Calculated properties

H₂NiO₂ (C2/m, No. 12) by optB86b-vdW+U -> maximum site-projected spin moment 1.779 μB; vs measured: H2NiO2 (beta, brucite type, P-3m1): ordered moment 2 μB (powder, for Ni, neutron diffraction)
Cd₅Se₄Te (I4̄m2, No. 119) by revPBE+D3(BJ) -> K0 48 GPa
NiCO3 (R-3c), spins alternating (0001) planes by WC -> volume per atom 8.7 Å³/atom; vs measured: NiCO3 (R-3c): volume 8.98 Å³/atom (diffraction)
Ti₅VO₁₀ (Amm2, No. 38) by DFT (r2SCAN) -> volume per atom 11.5 Å³/atom
Ni3Pd (P-6m2) by MACE-MPA-0 (machine-learned potential) -> K0 194 GPa
Na₃LiI₄ (P4̄3m, No. 215) by DFT (r2SCAN) -> enthalpy of formation -1.52 eV/atom
GeSi₂ (C2/c, No. 15), (001) biaxial strain, ε = -2.4% by PET-OMAD-S (machine-learned potential) -> volume per atom 20.0 Å³/atom
alpha-CsCrCl₃, ferromagnetic by DFT-PBEsol -> DOS near EF (about ±0.2 eV) 0.641 states/eV per atom, spin polarization near EF 100 %, maximum site-projected spin moment 3.443 μB; vs measured: CsCrCl3 (phase not stated): ordered moment 3.2 μB (for Cr, neutron diffraction)